SnSeS (P3m1), 3 + 3 superlattice by optB88-vdW → calculated band gap 0.7 eV; vs lab value: SnSeS (alloy, P-3m1): band gap = 1.59 eV (nanostructure, diffuse reflectance)
Cu$_{3}$HfTi (P2$_{1}$/m), 2 + 2 superlattice by vdW-DF2 → calculated band gap 0.0 eV
Ge$_{2}$IrRh (Pmc2$_{1}$), 1 + 1 superlattice by HISS → calculated band gap 0.0 eV
CdMnSe$_{2}$ (P-6m2), 2 + 2 superlattice by PBEsol+DMFT (remark: not the ground state) → calculated band gap 0.9 eV
Au3PdIn (P3m1) by HSE12s → calculated band gap 0.0 eV
Mg2TiGeO6 (Amm2), 2 + 2 superlattice by HSE06 → calculated band gap 3.8 eV
KRbBr2F2 (Cmmm, No. 65), (1,1) superlattice by HSE06 → calculated band gap 3.5 eV
AuBa$_{2}$Pt (R3m) by SCAN+rVV10 → calculated band gap 0.0 eV
Ba$_{2}$O$_{6}$TiZr (P4mm), 2 + 2 superlattice by PBEsol → calculated band gap 1.8 eV; vs lab value: Ba2O6TiZr (alloy, Pm-3m): band gap = 3.3 eV (diffuse reflectance)
BiHfTe, nanosheet, two layers, turned 180°, Te over Hf by SG4 → calculated band gap 0.0 eV
rock-salt ZnS (Fm-3m) by WC → calculated band gap 0.0 eV; vs lab value: ZnS (sphalerite, F-43m): band gap = 3.7 eV (0 K)
Pt$_{2}$Si$_{4}$TiZr (C2/m), 2 + 2 superlattice by vdW-DF2 → calculated band gap 0.0 eV
NaNbO$_{3}$ (P4mm) by DD-RSH-CAM → calculated band gap 4.1 eV; vs lab value: NaNbO3 (orthorhombic perovskite, Pbcm): band gap = 3.45 eV
B$_{4}$VW (Pmmm), 1 + 1 superlattice by r2SCAN → calculated band gap 0.0 eV
rock-salt MnO (Fm-3m) by rMGGAC (remark: not the ground state) → calculated band gap 0.0 eV; vs lab value: band gap = 4.1 eV (powder, O K-edge x-ray emission and absorption)
AgAuLa$_{2}$O$_{4}$ (P2), 2 + 2 superlattice by DD-RSH-CAM → calculated band gap 3.5 eV
Ir$_{2}$Pb$_{3}$ (P-3m1) by OFR2 → calculated band gap 0.0 eV
AsTeS2 (P1) by MVS → calculated band gap 1.3 eV
HfZrTi2Te8 (P2/m), 1 + 1 superlattice by OFR2 → calculated band gap 0.0 eV
InKSb (C2/m) by HSE06 → calculated band gap 0.5 eV
NiTa (Pmma) by HSE06 → calculated band gap 0.0 eV
ordered Mg$_{0.5}$Cd$_{0.5}$Se (I-42d) by optB88-vdW → calculated band gap 1.5 eV
MnTa$_{2}$W (P4/mmm) by r2SCAN → calculated band gap 0.0 eV
Co$_{2}$NiPdSi$_{4}$ (P1), 1 + 1 superlattice by LAK → calculated band gap 0.0 eV
Br$_{3}$CsMn (P6$_{3}$/mmc) by DD-r2SCANH (remark: not the ground state) → calculated band gap 5.8 eV
TiRhCu2Ni2 (Imm2), 1 + 1 superlattice by optB88-vdW → calculated band gap 0.0 eV
ordered InBr$_{0.5}$Cl$_{0.5}$ (P4/mmm), 1 + 1 superlattice by HSE06 → calculated band gap 1.9 eV
Ba$_{2}$Zn (I4/mmm) by HSE06 → calculated band gap 0.0 eV
B$_{2}$CrV (C2/m), 2 + 2 superlattice by PBEsol → calculated band gap 0.0 eV
B$_{3}$W$_{2}$ (Cmcm) by HSE06 → calculated band gap 0.0 eV
USTe (P4/nmm) by HSE06 → calculated band gap 0.0 eV
Ba$_{2}$Cu$_{3}$MgP$_{4}$ (P-4m2) by LDA → calculated band gap 0.0 eV